PBE gives ordered AlP$_{0.5}$As$_{0.25}$Sb$_{0.25}$ in R3m (remark: without LO-TO splitting) a top zone-centre optical mode of 435 cm⁻¹.
Measurements on unstrained SiO2 (P41212) find a highest zone-centre phonon of 1196 cm⁻¹ (powder, infrared spectroscopy). non-SCC DFTB (tight binding) gives alpha-cristobalite SiO2 in P41212 (-1.5% uniaxial strain along [001], other dimensions held) (remark: without LO-TO splitting) a top zone-centre optical mode of 1174 cm⁻¹.
LDA predicts that Sn$_{3}$Ge$_{2}$Si in P3m1 (remark: without LO-TO splitting) has a top zone-centre optical mode of 345 cm⁻¹.
PBEsol gives Ti2PdZn in P4/mmm (+2% biaxial strain in the (001) plane, other dimensions held) (remark: without LO-TO splitting) a top zone-centre optical mode of 238 cm⁻¹.
PBE gives Mg$_{4}$ZrN$_{4}$ in P-43m (+1.5% biaxial strain parallel to (001)) (remark: without LO-TO splitting) a top zone-centre optical mode of 628 cm⁻¹.
SevenNet-l3i5 (machine-learned potential) predicts that hexagonal close-packed tantalum (remark: without LO-TO splitting) has a top zone-centre optical mode of 115 cm⁻¹.
SevenNet-0 (machine-learned potential) gives CsTlOs4O12 in I-4m2 (remark: doubtful; without LO-TO splitting) a top zone-centre optical mode of 664 cm⁻¹.
optB88-vdW predicts that hcp lithium ([11-20] axis strained uniaxially by -2%) (remark: without LO-TO splitting) has a top zone-centre optical mode of 319 cm⁻¹.
PBEsol gives ordered Mg$_{0.25}$Cd$_{0.25}$Zn$_{0.5}$S in P3m1 (+1% biaxial strain parallel to (0001)) (remark: without LO-TO splitting) a top zone-centre optical mode of 374 cm⁻¹.
When BiSbTe3 (alloy, R-3m) is measured, the highest zone-centre phonon is 155.5 cm⁻¹ (Raman). PET-MAD-S 1.6 (machine-learned potential) gives BiSbTe$_{3}$ in Cc (remark: without LO-TO splitting) a top zone-centre optical mode of 164 cm⁻¹.
MACE-MPA-0 (machine-learned potential) predicts that NbMg in Pm-3m (remark: without LO-TO splitting) has a top zone-centre optical mode of 295 cm⁻¹.
SevenNet-l3i5 (machine-learned potential) predicts that ScLaTiAlO$_{6}$ in R3 (remark: without LO-TO splitting) has a top zone-centre optical mode of 659 cm⁻¹.
PBE gives antiperovskite Cr$_{3}$GaN (remark: without LO-TO splitting) a top zone-centre optical mode of 647 cm⁻¹.
As measured, unstrained HfSiO4 (I41/amd) has a highest zone-centre phonon of 1022 cm⁻¹ (powder, Raman spectroscopy). PBE gives HfSiO4 in I-4m2 (on the lattice of HfTiO4) (remark: without LO-TO splitting) a top zone-centre optical mode of 660 cm⁻¹.
PBE predicts that NaLuO2 in I41/amd (remark: without LO-TO splitting) has a top zone-centre optical mode of 432 cm⁻¹.
MACE-MPA-0 (machine-learned potential) gives CdCo$_{6}$Ge$_{6}$ in P6/mmm (remark: without LO-TO splitting) a top zone-centre optical mode of 311 cm⁻¹.
Stillinger-Weber (force field) predicts that Hg$_{2}$ZnSe$_{3}$ in I-4m2 (remark: without LO-TO splitting) has a top zone-centre optical mode of 305 cm⁻¹.
MACE-MPA-0 (machine-learned potential) gives ordered Ga$_{0.5}$Al$_{0.5}$P in P-4m2 (+1.5% biaxial strain parallel to (001)) (remark: without LO-TO splitting) a top zone-centre optical mode of 426 cm⁻¹.
MACE-MPA-0 (machine-learned potential) gives L12 MgAg$_{3}$ (+0.5% biaxial strain parallel to (001)) (remark: without LO-TO splitting) a top zone-centre optical mode of 195 cm⁻¹.
PBE predicts that HfZrSiO$_{6}$ in P3m1 (remark: without LO-TO splitting) has a top zone-centre optical mode of 755 cm⁻¹.
In the lab, unstrained TiO2 (P42/mnm) shows a highest zone-centre phonon of 828 cm⁻¹ (300 K, polarised Raman). PBE predicts that titanium dioxide (TiO$_{2}$) in I4$_{1}$/amd (at the lattice parameters of HfO$_{2}$) (remark: without LO-TO splitting) has a top zone-centre optical mode of 464 cm⁻¹.
MACE-MPA-0 (machine-learned potential) predicts that TlGaP2 in R3m (on the lattice of TlInP2) (remark: without LO-TO splitting) has a top zone-centre optical mode of 281 cm⁻¹.
MACE-MPA-0 (machine-learned potential) predicts that Hf2SnGeO8 in Immm (remark: without LO-TO splitting) has a top zone-centre optical mode of 751 cm⁻¹.
Stillinger-Weber (force field) predicts that HgZn$_{2}$Te$_{3}$ in P6$_{3}$mc (remark: without LO-TO splitting) has a top zone-centre optical mode of 271 cm⁻¹.